| Crystal | Symmetry | Case | Method | Remark | Result | lab value |
|---|---|---|---|---|---|---|
| TaMoS4 | - | neutral Ta-on-Mo antisite in a sheet, 36-atom cell | DFT-PBEsol | - | density of states within about 0.4 eV of the Fermi energy 0.475 states/eV per atom | - |
| monoclinic cadmium mercury zinc telluride (CdHgZnTe3) | Cm, monoclinic | (010) surface, 6.9 Å film | HSE06@PBE | - | calculated minimum direct band gap 1.902 eV | - |
| rhombohedral TiZrPTe2 | R3m, rhombohedral | - | DFT (LDA) | - | enthalpy of formation -1.11 eV/atom | - |
| beta-WB | Cmcm | (001) surface, 6.2 Å film | DFT (r2SCAN) | doubtful: it includes the strain energy of another functional's geometry | surface energy γ 3.54 J m-2 | - |
| tetragonal cesium lead bromide (CsPbBr3) | I4/mcm, tetragonal | (100) surface, 4.2 Å film | DFT-PBE | - | calculated VBM–CBM gap 1.94 eV | - |
| InCu3O2 | R-3m | (0001) surface, 6.5 Å film | PBE+D3(BJ) | - | E_vac − E_VBM 4.72 eV | - |
| monoclinic ordered MoS1.5Se0.5 | Cm, monoclinic | free-standing 2D crystal, 2 layers | DFT (LDA) | doubtful | E_vac − E_VBM 5.96 eV | - |
| cubic copper gallium aluminum oxide (CuGaAl4O8) | F-43m, cubic | neutral interstitial Li (Li_i), 28-atom cell | vdW-DF-cx | - | density of states within about 0.4 eV of the Fermi energy 0.066 states/eV per atom | - |
| (001) rocksalt PbS surface | - | 8.9 Å film | DFT-PBEsol | - | E_vac − E_VBM 4.44 eV | PbS (Fm-3m): ionisation energy 5 eV (photoemission threshold) |
| orthorhombic sodium manganese chloride (Na2MnCl4) | Pbam, orthorhombic | (010) surface, 6.0 Å film | revPBE | doubtful: it includes the strain energy of another functional's geometry | surface energy γ 0.24 J m-2 | - |
| monoclinic intermetallic TiMoNi4 | C2/m, monoclinic | - | PET-OMat-S (machine-learned potential) | - | compression modulus 196 GPa | - |
| (010) monoclinic Ge2SiN4 surface | P2_1/m, monoclinic | 6.0 Å film | vdW-DF-C09 | - | E_vac − E_VBM 6.13 eV | - |
| monoclinic hafnium aluminum niobium carbide (HfAl4NbC6) | C2/m, monoclinic | - | DFT (r2SCAN) | - | density of states within about 0.4 eV of the Fermi energy 0.476 states/eV per atom | - |
| rhombohedral ordered Ge0.75Si0.25 | R3m, rhombohedral | As-for-Si substitution (As_Si), 1 in 7 | DFT-PBEsol | - | lattice constant a 3.998 Å; unit-cell edge length c 19.52 Å; average distance from the dopant site to its 4 nearest neighbors 2.517 Å; relative change in mean atomic volume 1.517 % | - |
| stishovite (SiO2) | - | (110) surface, 9.0 Å film | DFT (LDA) | doubtful: it includes the strain energy of another functional's geometry | surface energy γ 1.68 J m-2 | SiO2 (phase not stated): mean surface energy 0.287 J/m² (surface free energy in vacuo) |
| trigonal magnesium zinc oxide (MgZn2O3) | P3m1, trigonal | - | HSE06@PBE | - | calculated minimum direct band gap 3.159 eV | MgZn2O3 (alloy, P63mc): band gap 3.99 eV (film, optical transmission) |
| tetragonal intermetallic MnFeCo | I4mm, tetragonal | - | MEAM (force field) | - | lowest zone-center optical phonon frequency (negative if imaginary) 224.0 cm-1 | - |
| cubic manganese platinum antimonide (MnPtSb) | F-43m, cubic | neutral Sb on the Mn site (Sb_Mn), 24-atom cell, from the pure elements | PET-OMat-S (machine-learned potential) | - | formation energy 0.67 eV | - |
| orthorhombic ordered Mg0.75Cd0.25F2 | Cmcm, orthorhombic | In-for-Mg substitution (In_Mg) (site 2 of 2), 1 in 6 | DFT-PBEsol | - | lattice constant a 6.423 Å; lattice parameter b 13.80 Å; unit-cell edge length c 6.900 Å; average distance from the dopant site to its 6 nearest neighbors 2.192 Å; relative change in mean atomic volume 6.285 % | - |
| Zn2SeTe | P-4m2 | - | DFT-PBEsol | - | elastic stiffness constant C44 33.80 GPa; Hill-averaged Poisson ratio 0.305; longitudinal sound speed in the polycrystalline material 4.048 km s⁻¹; polycrystalline shear wave velocity 2.144 km s⁻¹; Debye temperature derived from elastic moduli 243.7 K | - |
| triclinic yttrium indium aluminum oxide (YInAl6O12) | P1, triclinic | - | MACE-MPA-0 (machine-learned potential) | - | shear modulus (VRH average) 69.37 GPa; Young's modulus (Voigt–Reuss–Hill average) 181.3 GPa; largest normal-mode wavenumber at the simulation cell's Brillouin-zone center 779.7 cm-1; energy of mixing ΔE_mix (reference states: InAl3O6 and YAl3O6, both in space group Cm) -0.282 meV/atom; Hill-averaged Poisson ratio 0.306; longitudinal sound speed in the polycrystalline material 7.725 km s⁻¹ | - |
| tetragonal Cd2SnS2Se | I4mm, tetragonal | Ag-for-Sn substitution (Ag_Sn), 1 in 5 | DFT (r2SCAN) | - | energy of substitution 0.08 eV | - |
| orthorhombic tantalum oxide (Ta2O5) | Cmmm, orthorhombic | (010) surface, 6.4 Å film | DFT (r2SCAN) | - | E_vac − E_CBM 3.42 eV | Ta2O5 (phase not stated): electron affinity 3.3 eV |
| rhombohedral ordered YSc0.5Ga0.5N2 | R3m, rhombohedral | neutral vacant Y site (Va_Y) (site 2 of 2), 32-atom cell | DFT-PBEsol | - | calculated largest spacing between adjacent energy levels near the Fermi level 0.825 eV; calculated HOMO-LUMO energy gap ΔE_HL 0.000 eV | - |
| B20 NiSi | P2_13, cubic | neutral vacant Ni site (Va_Ni), 32-atom cell | DFT (r2SCAN) | - | density of states within about 0.4 eV of the Fermi energy 0.345 states/eV per atom | - |
| (10-10) rhombohedral In surface | R-3m, rhombohedral | 9.3 Å film | DFT-PBE | - | work function Φ 3.87 eV | In (tetragonal, In type, I4/mmm): work function 4.08 eV |
| (11-20) hexagonal LaCuOS surface | P-6m2, hexagonal | 4.0 Å film | PET-MAD-S 1.6 (machine-learned potential) | - | surface energy γ 0.42 J m-2 | - |
| (101) tetragonal intermetallic Zr2Al surface | I4/mcm, tetragonal | 12.7 Å film | DFT (r2SCAN) | - | density of states within about 0.2 eV of the Fermi energy 1.038 states/eV per atom | - |
| RbO | Immm | (100) surface, 6.2 Å film | DFT-PBE | - | surface energy γ 0.43 J m-2 | - |
| Ti2ZrNbSi8 | Cm | - | r²SCAN+rVV10 | doubtful: it includes the strain energy of another functional's geometry | enthalpy of formation -0.56 eV/atom | - |
| tetragonal calcium palladium silicide (CaPd2Si2) | I4/mmm, tetragonal | (100) surface, 8.3 Å film | DFT (LDA) | - | work function Φ 4.15 eV | - |
| (001) B20 RuSi surface | - | 4.7 Å film | DFT-PBE | - | avg. NN distance r_NN 2.392 Å; separation of the film's two opposite outermost atomic planes 3.024 Å; shortest interatomic contact 2.389 Å | - |